{"formula": "manganese chromium chloride Mn₂CrCl₆", "sg": "Pnnm", "xc": "r2SCAN+U", "theoretical density [g/cm^3]": 3.05, "energy relative to the most stable decomposition products [meV/atom]": 27}
{"formula": "BiCdO2Cl", "sg": "P21/m", "xc": "DFT (r2SCAN)", "theoretical density [g/cm^3]": 6.79, "energy relative to the most stable decomposition products [meV/atom]": -31, "atomization energy per atom [eV per atom]": 3.45}
{"formula": "CrMoO3", "sg": "R3c", "xc": "r2SCAN+U", "average volume per atom [Å³/atom]": 10.8}
{"formula": "Li2BaTe2", "sg": "Pnma", "xc": "r2SCAN+rVV10", "average volume per atom [Å³/atom]": 28.9}
{"formula": "rhombohedral AlBiO₃", "sg": "R3c", "case": "gap: HSE06, wavelength: 589, thickness: 500", "xc": "r2SCAN+D4", "calculated Kane energy EP of the lowest direct interband transition [eV]": 3.26}
{"formula": "CrSrHO₂", "sg": "P4₂/mmc", "case": "double counting: following, kelvin: 600", "xc": "PBEsol+DMFT at 600 K", "share of the density of states projected onto magnetic ions at the poorer gap edge in dynamical mean-field theory (0 if there is no gap or a wide band sets it) [%]": 70}
{"formula": "Rb2AgNiF6", "sg": "Fm-3m", "xc": "DFT (r2SCAN)", "highest magnetic moment on any atom [μ_B]": 1.32, "magnetization [T]": 0.08, "modulus of the electron spin polarization P(EF) [%]": 100, "magnetic energy difference ΔE = E_other − EFM (lowest-energy other order) [meV per magnetic atom]": 48}
{"formula": "cesium tin iodide CsSn₂I₅", "sg": "I4/mcm", "xc": "r2SCAN+rVV10", "theoretical density [g/cm^3]": 5.15, "energy relative to the most stable decomposition products [meV/atom]": 6, "atomization energy per atom [eV per atom]": 2.73}
{"formula": "BeLiPO₄", "sg": "R3", "case": "start: r²SCAN", "xc": "G₀W₀@r2SCAN", "lowest direct Eg^QP (G0W0 from r2SCAN) [eV]": 10.13, "offset of the smallest direct gap above the band gap in G0W0 starting from r2SCAN [eV]": 0.11}
{"formula": "KCaCl3", "sg": "R-3", "xc": "r2SCAN+rVV10", "average volume per atom [Å³/atom]": 30.2}
{"formula": "chromium ruthenium chloride CrRuCl₆", "sg": "C2", "case": "double counting: following, kelvin: 600", "xc": "PBEsol+DMFT at 600 K, paramagnetic", "Eg (DMFT, paramagnetic) [eV]": 0.5, "max. long-lived local moment mz (DMFT, PM phase) [μ_B]": 3.1}
{"formula": "pyrochlore Ru₂Cd₂O₇", "xc": "DFT (r2SCAN)", "formation energy from the elements [eV per atom]": -1.21}
{"formula": "radium silver oxide Ra₂AgO₃", "sg": "Immm", "xc": "DFT (r2SCAN)", "decomposition energy per O₂ released [eV per molecule]": 2.60, "mass of O₂ liberated in step 1 per unit mass of starting material [%]": 2.6}
{"formula": "lithium nickel chloride Li₂NiCl₄", "sg": "Cmmm", "xc": "r2SCAN+U", "theoretical density [g/cm^3]": 2.72, "energy relative to the most stable decomposition products [meV/atom]": 0}
{"formula": "strontium titanium fluoride SrTiF₆", "sg": "Fm-3m", "case": "element: K", "xc": "derived from the filling of voids (a learned potential's choice of filling)", "interstitial potassium storage capacity [mAh/g]": 93}
{"formula": "uranium chromium silicide U₄CrSi₃", "sg": "I4/mcm", "xc": "DFT (r2SCAN)", "theoretical density [g/cm^3]": 11.48, "atomization energy per atom [eV per atom]": 5.24, "total density of states (TDOS) at EF [per eV per atom]": 0.83}
{"formula": "orthorhombic CoSe2", "sg": "Pnnm", "xc": "DFT (r2SCAN)", "highest magnetic moment on any atom [μ_B]": 1.12, "magnetization [T]": 0.22, "modulus of the electron spin polarization P(EF) [%]": 100, "magnetic energy difference ΔE = E_other − EFM (lowest-energy other order) [meV per magnetic atom]": 56}
{"formula": "CoMnSe₂O₆", "sg": "P2₁/c", "xc": "a study of an altermagnet's splitting in HSE06 (with r2SCAN+U's k-mesh correction)", "remark": "from a coarse k-mesh", "average altermagnetic spin splitting (HSE06) [eV]": 0.035}
{"formula": "Tl₂SeBr₄", "sg": "I4/mmm", "xc": "r2SCAN+rVV10", "theoretical density [g/cm^3]": 5.67, "energy relative to the most stable decomposition products [meV/atom]": 52, "atomization energy per atom [eV per atom]": 2.48}
{"formula": "monazite-type CaSO4", "sg": "P21/c", "xc": "DFT (r2SCAN)", "ion-clamped dielectric constant (r²SCAN)": 2.72, "measured": "CaSO4 (anhydrite, Cmcm): electronic permittivity = 2.5 (polycrystal, optical frequencies)"}
{"formula": "MgY₂Se₄ spinel", "xc": "r2SCAN+rVV10", "remark": "the crystal is unstable", "reaction energy for release of solid selenium [eV per Se atom]": 2.19}
{"formula": "Y₂SbAs", "sg": "R-3m", "xc": "r2SCAN+rVV10, harmonic", "frequency of the lowest-lying optic mode at the Brillouin-zone centre (r²SCAN, imaginary taken as negative) [cm-1]": 126, "highest Γ-point phonon frequency without LO-TO splitting (r2SCAN) [cm-1]": 195, "lowest cell-doubling phonon frequency (r2SCAN, negative if imaginary) [cm-1]": 72, "frequency of the most unstable phonon mode from r2SCAN (negative, or 0 if all modes are stable) [cm-1]": 0, "maximum phonon wavenumber at the r2SCAN level [cm-1]": 211, "average phonon frequency ⟨ω⟩ calculated with r2SCAN [cm-1]": 139}
{"formula": "BeGeF₄", "sg": "P2₁/m", "xc": "r2SCAN+rVV10", "remark": "without LO-TO splitting", "highest phonon wavenumber at q = 0 (without LO–TO splitting) [cm-1]": 854}
{"formula": "Ba4HfTi3O12", "sg": "R3m", "xc": "r2SCANh", "calculated band-gap energy [eV]": 3.49}
{"formula": "thallium lutetium selenide TlLuSe₂", "sg": "R-3m", "case": "compare: mixture", "xc": "RPBE", "volume V from the Hammer–Hansen–Nørskov functional (RPBE) [Å³/atom]": 29.97, "RPBE enthalpy of formation ΔHf at 0 K [eV per atom]": -1.299}
{"formula": "Ba2Zr3Ti2O9", "sg": "P4/mmm", "xc": "DFT (r2SCAN)", "theoretical density [g/cm^3]": 5.82, "energy relative to the most stable decomposition products [meV/atom]": 107, "atomization energy per atom [eV per atom]": 6.72, "total density of states (TDOS) at EF [per eV per atom]": 0.16}
{"formula": "lanthanum platinum silicide La₂PtSi₂", "sg": "Cm", "xc": "DFT (r2SCAN)", "theoretical density [g/cm^3]": 7.37, "energy relative to the most stable decomposition products [meV/atom]": 28, "atomization energy per atom [eV per atom]": 5.63, "total density of states (TDOS) at EF [per eV per atom]": 0.52}
{"formula": "cesium chromium iodide CsCrI₃", "sg": "C2/c", "xc": "DFT (r2SCAN)", "formation energy from the elements [eV per atom]": -1.10}
{"formula": "Ba₂Pd₂Pb intermetallic", "sg": "Fdd2", "xc": "DFT (r2SCAN)", "average volume per atom [Å³/atom]": 29.1}
{"formula": "double perovskite MoCoBa₂O₆", "xc": "DFT (r2SCAN)", "average volume per atom [Å³/atom]": 13.2, "measured": "volume = 13.22 Å³/atom (diffraction)"}
{"formula": "LuNi4Al", "sg": "Cmmm", "xc": "DFT (r2SCAN)", "theoretical density [g/cm^3]": 8.99, "energy relative to the most stable decomposition products [meV/atom]": -8, "atomization energy per atom [eV per atom]": 4.93, "total density of states (TDOS) at EF [per eV per atom]": 0.48}
{"formula": "Sr₂Pd₂Cd intermetallic", "sg": "Immm", "xc": "DFT (r2SCAN)", "bulk modulus B0 [GPa]": 55}